Computed values

compound  space group  method  remark  result  expt.
HfVTe<sub>4</sub>  P2/m  r2SCAN+rVV10  -  G 19.6 GPa; Young's modulus E 49.0 GPa; Poisson's ratio 0.25; theoretical density 7.27 g/cc; B 30.4 GPa; universal anisotropy factor A<sub>U</sub> 1.1  -
DyCdInCl<sub>6</sub>  P-31c  r2SCAN+rVV10 shifted to the HSE06 gap  4f levels left out  direct absorption edge (α = 1 μm⁻¹) 3.96 eV; calculated E<sub>onset</sub> − E<sub>g</sub> 0.19 eV; direct absorption edge (α = 10 μm⁻¹) 4.76 eV; 589 nm absorption coefficient due to k-conserving transitions 0.00 per μm; ideal solar cell efficiency for a 0.5 μm thick absorber with direct absorption only 0.2 %  -
Li2ZrSnSe4  P2/m  r2SCAN meta-GGA  -  reflectivity at 450 nm 31 %; reflectivity at 550 nm 30 %; reflectivity at 633 nm 38 %; reflectivity at 650 nm 39 %  -
Cs2NiAtO6  C2/m  r2SCAN+U  -  average Bader charge of Cs 0.90 e; average Bader charge of Ni 1.38 e; average Bader charge of At 3.16 e; average Bader charge of O -1.06 e  -
GaAlSb2  R3m  r2SCAN+rVV10  -  V/N 28.8 Å^3/atom  -
manganese selenite  P2<sub>1</sub>/c  r2SCAN+U shifted to the HSE06 gap  -  n<sub>b</sub>(589 nm) 1.83; n (λ = 589 nm, E at 42° to a) 1.87; refractive index at 589 nm at 33° to the c axis 1.90  -
Cu2InVSe4  Ama2  r2SCAN meta-GGA  -  NN V–Se separation 2.28 Å; NN Cu–Se separation 2.39 Å; NN In–Se separation 3.05 Å  -
AgTiO<sub>3</sub>  P-1  r2SCAN meta-GGA  -  G 44.3 GPa; Young's modulus E 117 GPa; Poisson's ratio 0.33; theoretical density 5.47 g/cc; B 96.7 GPa; universal anisotropy factor A<sub>U</sub> 1.9  -
Sr<sub>5</sub>Pd<sub>2</sub>Ge  I4/mcm  r2SCAN meta-GGA  -  V/N 31.7 Å^3/atom  -
NaCd<sub>2</sub>Zn<sub>2</sub>P<sub>3</sub>  R-3m  r2SCAN meta-GGA  -  conduction-band effective mass parallel to the ab plane 0.42 m_e; electron mass parallel to the c-axis 0.22 m_e  -
Ba<sub>3</sub>Ca<sub>2</sub>Au<sub>4</sub>Zn<sub>2</sub>  P-3m1  r2SCAN meta-GGA  -  unscreened Drude plasma energy 3.06 eV; minimum unscreened plasma energy over polarizations 2.55 eV; lowest plasmon energy ħω_pl 3.69 eV; above-plasmon transparency window width 0.00 eV; −ε′/ε″ (633 nm) 1.0; solar absorptance at zero transmittance 33 %  -
Zr4CoBi  P21/m  r2SCAN meta-GGA  -  V/N 22.2 Å^3/atom  -
pyrite-type platinum diantimonide  -  r2SCAN meta-GGA  -  V/N 22.9 Å^3/atom  volume 22.28 Å³/atom (diffraction)
Y2NbIr3  P63/mmc  r2SCAN meta-GGA  -  interband ε<sub>2</sub> at 3 eV 18; interband ε<sub>2</sub> at 5 eV 9.8  -
FrGdSe<sub>2</sub>  R-3m  r2SCAN+rVV10  -  total magnetic moment per atom 0.00 μB/atom  -
LaFeCoB<sub>2</sub>  I-4m2  r2SCAN meta-GGA  -  absorption cross section per unit volume of a small sphere in water from 400 to 700 nm 16 μm²/μm³; absorption cross section per unit volume of a small sphere in water from 700 to 1350 nm 6.3 μm²/μm³  -